DFT-LDA run on cubic double perovskite GaSr2SbO6 finished: density = 6.50 g/cm³; vs lab value: GaSr2SbO6 (tetragonal, I4/m): density 6.22 g/cm³
r²SCAN+rVV10 run on BaSiH2 (Pnma, orthorhombic) finished: net magnetic moment = 0.00 μB/atom
DFT (r2SCAN) run on UPaAs4 (P21/m, monoclinic) finished: volume = 22.5 Å³/atom
r²SCAN+D4 run on ZnBiO2Cl (P4mm, tetragonal) finished: computed band gap = 2.31 eV
DFT (PBEsol) run on TiN/1.2 nm HfO2/0.4 nm SiO2 gate stack whose O layer contains 2 C and 1 N finished: work of separation = 8.67 J/m²
r²SCAN+U run on MnCuO2 (C2/m, monoclinic) finished: volume = 11.6 Å³/atom; vs lab value: volume 11.38 Å³/atom (diffraction)
DFT (r2SCAN) run on AgLi3Te2 (Cmcm, orthorhombic) finished: density = 4.54 g/cm³, energy above competing phases = 11 meV/atom, cohesive energy = 2.93 eV/atom
DFT (r2SCAN) run on Cu2CaSi2 (I4/mmm, tetragonal) finished: volume = 16.1 Å³/atom; vs lab value: volume 16.32 Å³/atom (diffraction)
r²SCAN+rVV10 run on BiTlO2 (P21/m, monoclinic) finished: volume = 20.6 Å³/atom
hybrid DFT (HSE06) run on Na2SiS3 (Cmc21) finished: computed band gap = 4.19 eV
r²SCAN+rVV10 run on NeWS2 (P-6m2, hexagonal) finished: net magnetic moment = 0.00 μB/atom
hybrid DFT (HSE06) run on thallium oxychloride (C2/m, monoclinic) finished: computed least direct gap = 1.88 eV
DFT (r2SCAN) run on BaY2O4 (Pnma) finished: mean surface energy of the equilibrium shape = 1.08 J/m², share of the equilibrium shape on its main form of face = 26 %, flatness of the equilibrium shape = 1.05, elongation of the equilibrium shape = 1.11, sphericity of the equilibrium shape = 0.92, formation energy of a 5 nm particle = -3.449 eV per atom
DFT (PBE) run on LaGa2 (P6/mmm) finished: formation energy = -0.70 eV/atom; vs lab value: formation enthalpy -207 kJ/mol (298.15 K, liquid gallium solution calorimetry)
DFT (r2SCAN) run on rock salt strontium oxide (Fm-3m, cubic) finished: shear modulus = 60 GPa, Young's modulus = 148 GPa; vs lab value: shear modulus 58.1 GPa (298 K), Young's modulus 143 GPa (cubic, polycrystal, 293 K)
DFT (r2SCAN) run on Zr2CsAsTe2 (P-3m1, trigonal) finished: net magnetic moment = 0.00 μB/atom
DD-RSH-CAM run on LiTl3Cl6 (Fm-3m) finished: computed band gap by DD-RSH-CAM = 4.00 eV
r²SCAN+rVV10 run on Rh2Ni2Y3I (P-6m2, hexagonal) finished: volume = 21.8 Å³/atom
r²SCAN, with faces that a learned potential relaxed and DFT didn't run on RhLaSi (P213, cubic) finished: formation energy of a 5 nm particle, from slabs that a learned potential relaxed and DFT didn't = -0.789 eV per atom
r²SCAN+rVV10 run on Pd3CsTe2 (P-3m1, trigonal) finished: volume = 25.6 Å³/atom
DFT (r2SCAN) run on TlIF4 (P4/m, tetragonal) finished: mean electron effective mass = 0.93 m_e
HISS run on CaRbAs (P4/nmm, tetragonal) finished: computed band gap by HISS = 2.31 eV, computed excess of the least direct gap over the band gap by HISS = 0.18 eV
DFT (r2SCAN) run on Al9Ca2Ba4 (R-3m, rhombohedral) finished: net magnetic moment = 0.00 μB/atom
r²SCAN+rVV10 run on Li2PbF6 (P42/mnm) finished: formation energy = -2.65 eV/atom